Simulation summary

Formula	Symmetry	Case	Theory	Atomic volume [A^3/atom]	expt.
orthorhombic K₃Nb₂O₉Ta	Amm2	-	MACE-MPA-0 (machine-learned potential)	13.5	-
hexagonal CZr	P6₃mc	(0001) plane strained biaxially by -3%	DFT (PBEsol)	15.7	unstrained CZr (Fm-3m): volume 12.98 Å³/atom (298 K, diffraction)